Simulation summary

| crystal | space group | system | experiment | functional | remark | result |
|---|---|---|---|---|---|---|
| CaAl2Te4 | P4/nbm | biaxially strained by -0.5% in the (001) plane | - | TASK | - | calculated electronic band gap 2.6 eV |
| Pt2Mo-type MoNi2 | Immm | - | - | PBEsol | - | density of states within about 0.2 eV of the Fermi energy 0.719 states/eV per atom; Fermi-surface average of vF 3.822 10⁵ m/s |
| In4NPAs2 | P-42m | - | - | mBEEF | - | cell volume per atom 24 Å^3/atom |
| In3Sn | Pm-3m | - | - | BEEF-vdW | - | cell volume per atom 29 Å^3/atom |
| ZrSn2Ga | I4/mmm | - | - | PET-OMAD-S (machine-learned potential) | - | lowest Γ-point phonon frequency excluding acoustic modes (imaginary reported as negative) 83.17 cm-1 |
| TaIr2Cu | I4/mmm | - | - | r2SCAN | without LO-TO splitting | top zone-centre optical mode 204 cm-1 |
| SrTiIrIn | F-43m | - | - | WC | - | calculated electronic band gap 0.4 eV |
| ordered Ti0.5Zr0.5WN2 | Amm2 | - | - | HSE06 | - | formation energy from the elements -1.0 eV atom⁻¹ |
| NaHSe | P2_1/m | - | - | PET-OMAD-S (machine-learned potential) | - | compression modulus 20 GPa |
| TiMnCoSn | F-43m | biaxially strained by +1.5% in the (001) plane | - | LAK | - | calculated minimum direct band gap 0.572 eV |
| Ni5PtB6 | Cm | - | - | PET-OMat-S (machine-learned potential) | - | shear sound speed (polycrystalline) 2.607 km s⁻¹; θD from the mean sound velocity 414.9 K |
| Sr3La3P3Te2Se | Cm | - | - | r2SCAN | - | calculated electronic band gap 1.3 eV |
| Pb2Sn2Se2TeS | Cm | - | - | MACE-MPA-0 (machine-learned potential) | - | compression modulus 29 GPa |
| SiGeC3 | Cm | - | - | rev-vdW-DF2 | doubtful: the cell and its end members may not have kept one structure | E_mix (ref. Si2C3 and Ge2C3, both C2/m) 10.19 meV atom⁻¹ |
| W4Pd | Fmmm | - | - | PET-OMat-S (machine-learned potential) | without LO-TO splitting | top zone-centre optical mode 203 cm-1 |
| ordered PbZr0.5Ti0.5O3 | Cm | - | PbZr0.5Ti0.5O3 (alloy, P4mm): refractive index = 2.54 (film, ellipsometry at 633 nm); PbZr0.5Ti0.5O3 (perovskite, P4mm): electronic permittivity = 5.64 (film, spectroscopic ellipsometry) | PBEsol | - | lowest Γ-point phonon frequency excluding acoustic modes (imaginary reported as negative) 28.69 cm-1; average high-frequency dielectric constant 6.484; directionally averaged long-wavelength refractive index 2.546 |